SevenNet-l3i5 (machine-learned potential) run on LaRu3Si2 (space group P6/mmm) finished: atomic volume = 16.9 Å³ per atom; vs measured: LaRu3Si2 (P63/m): volume = 16.55 Å³/atom (diffraction)
DFT-PBE run on tetragonal ZrTiO4 (zirconium titanate) (space group #119), biaxially strained by -0.8% in the (001) plane (remark: without LO-TO splitting) finished: highest Γ-point phonon frequency = 652 cm-1; vs measured: unstrained ZrTiO4 (alloy, Pbcn): highest zone-centre phonon = 799 cm⁻¹ (Raman spectroscopy)
rev-vdW-DF2 run on monoclinic Mo4S5SeTe2 (space group #8), biaxially strained by -1.5% in the (100) plane finished: atomic volume = 19.8 Å³ per atom
HSE06@PBE run on tetragonal Ta3SbO10 (space group #99), 9 GPa finished: calculated band gap E_g = 3.58 eV
SevenNet-l3i5+D3(BJ) (machine-learned potential) run on hexagonal HfSiC2 (space group #186) (remark: without LO-TO splitting) finished: highest Γ-point phonon frequency = 801 cm-1
DFT-PBE run on rhombohedral Fe3Al3S4O4 (space group #160) finished: a-axis length = 6.241 Å, unit-cell parameter c = 16.71 Å, calculated density = 3.895 g/cc, average nearest-neighbor distance ⟨d_NN⟩ = 2.047 Å
PBE+D3(BJ) run on WNbS2Se2 (space group P3m1), +3% biaxial strain in the (0001) plane, other dimensions held finished: calculated band gap E_g = 0.00 eV
DFT-PBE run on tetragonal MgCd2ZnSe4 (space group #82), biaxially strained by -2.4% in the (001) plane finished: effective mass of electrons = 0.11 m₀
HSE06@PBE run on InGaSe2, sheet (remark: doubtful) finished: ionization potential = 6.50 eV
GFN1-xTB (tight binding) run on GeSi2C2 (space group R3m), at 1.5 GPa (remark: doubtful: it relaxed to a cell whose proportions differ from the given one's by over 8%) finished: atomic volume = 13.7 Å³ per atom
DFT-PBEsol run on WMoSe4, two-dimensional crystal, +3% in-plane biaxial strain finished: ΔE vs. the undeformed cell = 23.65 meV atom⁻¹, average in-plane stress σ_2D (+ tensile, − compressive) = 3.932 N/m
DFT-PBEsol run on cubic KTe2O6 (space group #227) finished: atomic volume = 15.4 Å³ per atom; vs measured: KTe2O6 (C2/m): volume = 14.34 Å³/atom (diffraction)
DFT-r2SCAN run on trigonal TiTaWCo9 (space group #156), uniaxial [0001] strain of +2.4% finished: a-axis length = 5.022 Å, unit-cell parameter c = 6.327 Å, calculated density = 11.33 g/cc, average nearest-neighbor distance ⟨d_NN⟩ = 2.501 Å, shortest bond length from Co to its first coordination sphere = 2.493 Å, distance from Co to its farthest first-shell neighbor = 2.587 Å
WC run on AuCu3-type YTl3 (remark: doubtful) finished: DOS within ~0.2 eV of E_F = 0.451 states/eV per atom
DFT-HSE06 run on HfS2 (hafnium disulphide), two-dimensional crystal, +3% in-plane uniaxial strain perpendicular to the shortest lattice vector, other dimensions fixed finished: calculated band gap E_g = 2.09 eV
GFN1-xTB (tight binding) run on rhombohedral GeSi9 (space group #160), biaxially strained by -1.5% in the (0001) plane finished: atomic volume = 21.7 Å³ per atom